DFT results

tetragonal Co₂NiSi₆ in I4/mmm, tetragonal, -1% uniaxial strain along [100]
functional: MACE-MPA-0 (machine-learned potential)
energy relative to the unstrained structure: 0.781 meV atom⁻¹
tension-positive uniaxial stress: -1.892 GPa

V₃GeSe₈, freestanding sheet
functional: DFT-LDA
remark: doubtful
DOS near EF (about ±0.2 eV): 0.495 states/eV per atom

hexagonal CoZn in P-6m2, hexagonal, +0.75% biaxial strain in the (0001) plane
functional: WC
magnetization M: 0.6 μB per atom

h-BN in P6₃/mmc, hexagonal, +0.8% uniaxial strain along [11-20]
functional: rev-vdW-DF2
remark: doubtful
orientationally averaged effective hole mass (harmonic average): 0.955 m₀

TaTi2C2Si in P3m1
functional: DFT (PBEsol)
remark: doubtful: the average over energy may be far from the value at the Fermi level itself, and can even change the other way
DOS near EF (about ±0.4 eV): 0.327 states/eV per atom

rhombohedral ordered KCl₀.₅Br₀.₅ in R-3m, rhombohedral, +2.25% biaxial strain in the (0001) plane, other dimensions held
functional: DFT (PBE)
softest optical mode frequency at q = 0 (negative if unstable): 72.04 1/cm

MgCdZn2S4 in Pm
functional: DFT (PBEsol)
density ρ: 3.844 g/cc
average nearest-neighbor distance: 2.360 Å
cell parameter a: 6.761 Å
unit-cell parameter b: 3.916 Å
lattice parameter c: 6.835 Å
conventional unit cell angle β: 109.1 °

tetragonal ordered Hf₀.₂₅Zr₀.₇₅O₂ in P-4m2, tetragonal, +2.4% uniaxial strain along [110], other dimensions held
functional: DFT (PBEsol)
remark: doubtful
orientationally averaged effective hole mass (harmonic average): 1.393 m₀

wurtzite MgO in P63mc, +3.6% shear strain between [1-100] and [0001]
functional: r2SCAN+D4
remark: without LO-TO splitting
ω_max(Γ): 544 1/cm
expt.: unstrained MgO (rocksalt, Fm-3m): highest zone-centre phonon = 396 cm⁻¹ (single crystal, 300 K, infrared spectroscopic ellipsometry)

orthorhombic CoAgSi₂ in Pmn2₁, orthorhombic, at 3 GPa
functional: DFT (PBEsol)
atomic volume: 13 A^3/atom

B2 MnAu, +3% biaxial strain in the (111) plane
functional: DFT (PBE)
magnetization M: 0.0 μB per atom

rhombohedral Mg₅Au in R32, rhombohedral
functional: LAK
DOS near EF (about ±0.2 eV): 0.264 states/eV per atom

rhombohedral ZnSnN₂ in R3m, rhombohedral, on the lattice of ZnGeN2
functional: PBE0
computed energy band gap: 0.8 eV

BaSrHf2O6 in P4/mmm, -1.6% biaxial strain in the (110) plane
functional: RPBE
atomic volume: 15 A^3/atom

hieratite (K₂SiF₆), +2% biaxial strain in the (001) plane
functional: r2SCAN meta-GGA
remark: without LO-TO splitting
ω_max(Γ): 743 1/cm
expt.: unstrained K2SiF6 (cubic, Fm-3m): highest zone-centre phonon = 722 cm⁻¹ (powder, infrared and INS)

IrRuCl₆, freestanding sheet, +2% uniaxial strain along a shortest lattice vector
functional: LDA (VWN)
magnetization M: 0.1 μB per atom

HfZrN2I2, sheet
functional: PET-OMat-S (machine-learned potential)
softest optical mode frequency at q = 0 (negative if unstable): 59.37 1/cm

rhombohedral AgLiTcCl₆ in R3, rhombohedral
functional: rVV10
DOS near EF (about ±0.2 eV): 1.203 states/eV per atom

orthorhombic VSnO₄ in Cmmm, orthorhombic
functional: PET-OMat-S (machine-learned potential)
atomic volume: 11 A^3/atom

hexagonal TiCo in P-6m2, hexagonal
functional: AM05
DOS near EF (about ±0.2 eV): 1.380 states/eV per atom
average electron speed at the Fermi level: 2.224 10⁵ m/s

hexagonal MnS in P6₃/mmc, hexagonal, at 2.5 GPa
functional: PET-OMat-S (machine-learned potential)
atomic volume: 14 A^3/atom
expt.: MnS (F-43m) at ambient pressure: volume = 21.95 Å³/atom (diffraction)

C49 HfGe₂, +0.5% biaxial strain in the (001) plane
functional: r2SCAN meta-GGA
cell parameter a: 3.804 Å
unit-cell parameter b: 15.07 Å
lattice parameter c: 3.733 Å
density ρ: 10.05 g/cc
average nearest-neighbor distance: 2.669 Å
shortest center-to-vertex distance in the Ge coordination polyhedron: 2.582 Å
expt.: HfGe2 (Cmcm): a = 3.793 Å (polycrystal, powder X-ray diffraction, on the paper's own axes)

Al₆Se₅S, freestanding sheet
functional: GLLB-SC
remark: doubtful
electron effective mass m*: 0.60 m₀

orthorhombic In₂AlN₃ in Immm, orthorhombic, on the lattice of Sc2AlN3
functional: DFT (PBEsol)
average nearest-neighbor distance: 2.105 Å
average distance from the In site to its 6 nearest neighbors: 2.222 Å

hexagonal Ni₆As₂P in P-6, hexagonal, +0.75% biaxial strain in the (0001) plane
functional: r2SCAN+rVV10
atomic volume: 12 A^3/atom

monoclinic V₄Sn₂O₉F₂ in C2/m, monoclinic
functional: PBE+U
magnetization M: 0.2 μB per atom

trigonal HfPd₄Te₅Se₅ in P3m1, trigonal
functional: rev-vdW-DF2
DOS near EF (about ±0.4 eV): 0.438 states/eV per atom

cubic NbCo in Pm-3m, cubic
functional: PET-OMat-S (machine-learned potential)
largest normal-mode wavenumber at the simulation cell's Brillouin-zone center: 198.5 1/cm

monoclinic HfZr₂GeO₈ in Cm, monoclinic
functional: AM05
computed energy band gap: 3.3 eV

monoclinic ordered GeS₀.₅Se₁.₅ in C2, monoclinic, +2% biaxial strain in the (100) plane, other dimensions held
functional: HSE06@PBE
computed energy band gap: 2.7 eV

orthorhombic TaHfCN in Pmm2, orthorhombic
functional: DFT (PBE)
density ρ: 13.46 g/cc
average nearest-neighbor distance: 2.268 Å
cell parameter a: 2.889 Å
unit-cell parameter b: 3.077 Å
lattice parameter c: 10.70 Å
average distance from the Hf site to its 6 nearest neighbors: 2.319 Å

trigonal Mn₂PCl in P3m1, trigonal
functional: DFT (PBE)
remark: not the ground state; doubtful: it includes the strain energy of another functional's geometry
ΔHf: -0.1 eV per atom